DFT results

AsCdCs (P4/nmm, tetragonal) by PET-OMAD-S (machine-learned potential) => C44 10.20 GPa, VRH Poisson's ratio 0.229, polycrystalline longitudinal sound velocity 2.553 km s⁻¹, transverse sound velocity v_t of the polycrystalline aggregate 1.513 km s⁻¹, elastic Debye temperature θ_D 159.7 K
CoFe5Mn2 (I4mm, tetragonal) by PET-OMat-S (machine-learned potential) => C44 115.6 GPa, VRH Poisson's ratio 0.270, polycrystalline longitudinal sound velocity 5.757 km s⁻¹, transverse sound velocity v_t of the polycrystalline aggregate 3.230 km s⁻¹, elastic Debye temperature θ_D 477.8 K
NiPdSnZr (F-43m, cubic) by PBEsol => C44 64.11 GPa, VRH Poisson's ratio 0.411
Ge2Mg4PdPt (P-6m2, hexagonal) by PET-MAD-S 1.6 (machine-learned potential) => C44 39.24 GPa, VRH Poisson's ratio 0.268, polycrystalline longitudinal sound velocity 4.574 km s⁻¹, transverse sound velocity v_t of the polycrystalline aggregate 2.576 km s⁻¹, elastic Debye temperature θ_D 326.3 K
AuGa2IrLa (P4/nmm, tetragonal) by MACE-MPA-0 (machine-learned potential) => C44 18.03 GPa, VRH Poisson's ratio 0.423, polycrystalline longitudinal sound velocity 3.220 km s⁻¹, transverse sound velocity v_t of the polycrystalline aggregate 1.175 km s⁻¹, elastic Debye temperature θ_D 145.2 K
BiBr6InRb2 (R3, rhombohedral) by PET-MAD-S 1.6 (machine-learned potential) => C44 8.47 GPa, largest normal-mode wavenumber at the simulation cell's Brillouin-zone center 153.6 cm^-1, VRH Poisson's ratio 0.322, polycrystalline longitudinal sound velocity 2.302 km s⁻¹, transverse sound velocity v_t of the polycrystalline aggregate 1.179 km s⁻¹, elastic Debye temperature θ_D 115.2 K
Ni5Pt4 (I4/mmm, tetragonal) by SevenNet-0 (machine-learned potential) => C44 128.4 GPa, VRH Poisson's ratio 0.356, polycrystalline longitudinal sound velocity 4.568 km s⁻¹, transverse sound velocity v_t of the polycrystalline aggregate 2.158 km s⁻¹, elastic Debye temperature θ_D 307.1 K
BaPRu (P4/nmm, tetragonal) by PET-MAD-S 1.6 (machine-learned potential) => C44 4.03 GPa, VRH Poisson's ratio 0.274
Co2Ni4Zr (I4/mmm, tetragonal) by PET-OMat-S (machine-learned potential) => C44 61.16 GPa, VRH Poisson's ratio 0.334, polycrystalline longitudinal sound velocity 5.580 km s⁻¹, transverse sound velocity v_t of the polycrystalline aggregate 2.788 km s⁻¹, elastic Debye temperature θ_D 403.8 K
Al4NiRh2Ru (P4mm, tetragonal) by SevenNet-0 (machine-learned potential) => C44 56.10 GPa, VRH Poisson's ratio 0.382, polycrystalline longitudinal sound velocity 5.742 km s⁻¹, transverse sound velocity v_t of the polycrystalline aggregate 2.506 km s⁻¹, elastic Debye temperature θ_D 356.6 K
ZrInSeS (R3m) by PET-OMat-S (machine-learned potential) => C44 6.77 GPa, VRH Poisson's ratio 0.278, polycrystalline longitudinal sound velocity 3.051 km s⁻¹, transverse sound velocity v_t of the polycrystalline aggregate 1.691 km s⁻¹, elastic Debye temperature θ_D 193.2 K
Ca2Cs2PSb (P4mm, tetragonal) by r2SCAN => C44 6.11 GPa, VRH Poisson's ratio 0.272, polycrystalline longitudinal sound velocity 3.125 km s⁻¹, transverse sound velocity v_t of the polycrystalline aggregate 1.748 km s⁻¹, elastic Debye temperature θ_D 170.3 K
Fe2MnNi (I4/mmm, tetragonal) by MEAM (force field) => C44 71.91 GPa, VRH Poisson's ratio 0.363, polycrystalline longitudinal sound velocity 5.276 km s⁻¹, transverse sound velocity v_t of the polycrystalline aggregate 2.448 km s⁻¹, elastic Debye temperature θ_D 360.4 K
WC-type NbN (P-6m2) by SevenNet-0 (machine-learned potential) => C44 144.2 GPa, VRH Poisson's ratio 0.292, polycrystalline longitudinal sound velocity 8.055 km s⁻¹, transverse sound velocity v_t of the polycrystalline aggregate 4.363 km s⁻¹, elastic Debye temperature θ_D 650.0 K [expt.: NbN (hexagonal epsilon-NbN, P63/mmc): Poisson's ratio 0.272 (ceramic, 300 K, ultrasonic interferometry), longitudinal speed of sound 8.77 km/s (ceramic, 300 K, ultrasonic interferometry), transverse speed of sound 4.91 km/s (ceramic, 300 K, ultrasonic interferometry), Debye temperature 738 K (ceramic, 300 K, from elastic constants, ultrasonic interferometry)]
AgAu2Zn4 (R-3m, rhombohedral) by MACE-MPA-0 (machine-learned potential) => C44 9.16 GPa, VRH Poisson's ratio 0.410, polycrystalline longitudinal sound velocity 3.179 km s⁻¹, transverse sound velocity v_t of the polycrystalline aggregate 1.241 km s⁻¹, elastic Debye temperature θ_D 161.7 K
GeO4Zr (I41/amd, tetragonal) by rigid-ion Morse (force field) => C44 46.80 GPa, largest normal-mode wavenumber at the simulation cell's Brillouin-zone center 1042 cm^-1, VRH Poisson's ratio 0.358, polycrystalline longitudinal sound velocity 7.879 km s⁻¹, transverse sound velocity v_t of the polycrystalline aggregate 3.708 km s⁻¹, elastic Debye temperature θ_D 545.5 K
Ag3As2CsRb2 (R-3m, rhombohedral) by r2SCAN => C44 13.43 GPa, enthalpy of mixing ΔH_mix from the R-3m end members Cs3Ag3As2 and Rb3Ag3As2 -14.68 meV atom⁻¹, VRH Poisson's ratio 0.296, polycrystalline longitudinal sound velocity 2.706 km s⁻¹, transverse sound velocity v_t of the polycrystalline aggregate 1.457 km s⁻¹, elastic Debye temperature θ_D 154.4 K
Hf2Zr3N4 (P-3m1) by SevenNet-l3i5 (machine-learned potential) (remark: doubtful: the cell is unstable against strain in DFT) => C44 91.97 GPa, VRH Poisson's ratio 0.306, polycrystalline longitudinal sound velocity 6.059 km s⁻¹, transverse sound velocity v_t of the polycrystalline aggregate 3.201 km s⁻¹, elastic Debye temperature θ_D 448.8 K
As2La2Rh (P63/mmc, hexagonal) by PET-MAD-S 1.6 (machine-learned potential) => C44 39.69 GPa, VRH Poisson's ratio 0.362, polycrystalline longitudinal sound velocity 3.889 km s⁻¹, transverse sound velocity v_t of the polycrystalline aggregate 1.807 km s⁻¹, elastic Debye temperature θ_D 208.7 K
FeCo5Zn2 (I4/mmm) by PET-OMat-S (machine-learned potential) => C44 119.0 GPa, VRH Poisson's ratio 0.330, polycrystalline longitudinal sound velocity 5.360 km s⁻¹, transverse sound velocity v_t of the polycrystalline aggregate 2.702 km s⁻¹, elastic Debye temperature θ_D 398.0 K
AuCuInPt (I-4m2, tetragonal) by PET-OMat-S (machine-learned potential) => C44 33.25 GPa, VRH Poisson's ratio 0.400, polycrystalline longitudinal sound velocity 3.561 km s⁻¹, transverse sound velocity v_t of the polycrystalline aggregate 1.454 km s⁻¹, elastic Debye temperature θ_D 192.4 K
Fe7Pt6 (R-3m, rhombohedral) by MEAM (force field) => C44 123.4 GPa, VRH Poisson's ratio 0.280, polycrystalline longitudinal sound velocity 5.020 km s⁻¹, transverse sound velocity v_t of the polycrystalline aggregate 2.777 km s⁻¹, elastic Debye temperature θ_D 390.2 K
AlNbNi2 (P63/mmc, hexagonal) by PET-OMat-S (machine-learned potential) => C44 73.48 GPa, VRH Poisson's ratio 0.293, polycrystalline longitudinal sound velocity 6.291 km s⁻¹, transverse sound velocity v_t of the polycrystalline aggregate 3.401 km s⁻¹, elastic Debye temperature θ_D 472.5 K [expt.: AlNbNi2 (Fm-3m): Debye temperature 300 K (calorimetric, low-temperature specific heat)]
AgSc2Zr2 (I4/mmm, tetragonal) by SevenNet-l3i5 (machine-learned potential) => C44 26.19 GPa, VRH Poisson's ratio 0.360, polycrystalline longitudinal sound velocity 3.995 km s⁻¹, transverse sound velocity v_t of the polycrystalline aggregate 1.871 km s⁻¹, elastic Debye temperature θ_D 222.5 K